Simulation summary

PBE gives monoclinic Mg5HgSTeSe4 (Cm, No. 8) (remark: doubtful: it includes the strain energy of another functional's geometry) an E_mix (ref. Mg5HgSTe5 and Mg5HgSSe5, both Cm) of 22.18 meV/atom.
PET-OMat-S (machine-learned potential) gives Ga2AlNP2 (Imm2) a bulk modulus B_0 of 97 GPa.
HSE06@PBE gives WMoS2Se2 (Cm) a calculated energy band gap of 1.33 eV. When WMoS2Se2 (alloy, P63/mmc) is measured, the optical gap is 1.74 eV (nanostructure, UV-Vis absorbance).
PBE0@PBE predicts that a sheet of monoclinic Bi2Sb2SeSTe4 (Cm, No. 8) (layer number N = 1) has a calculated energy band gap of 1.82 eV.
PBEsol predicts that In2GaAlO6 (Cm) (remark: doubtful: the cell and its end members may not have kept one structure) has an E_mix (ref. Ga3AlO6 and In3AlO6, both Cm) of 14.48 meV/atom.
PBE+D3(BJ) gives a sheet of monoclinic Hf2ZrNb2S10 (Cm, No. 8) (layer number N = 1) a mean NN distance of 2.506 angstrom, a thickness d from the bottommost to the topmost atom of 3.125 angstrom, a length of lattice vector a of 3.506 angstrom and a b lattice parameter of 30.41 angstrom.
WC gives GaAl3B2AsP5 (Cm) (remark: doubtful: it includes the strain energy of another functional's geometry) a ΔH_f of -0.30 eV atom⁻¹.
r²SCAN+D3(BJ) predicts that a (110) film of InP (about 8 Å thick) has a calculated energy band gap of 1.60 eV.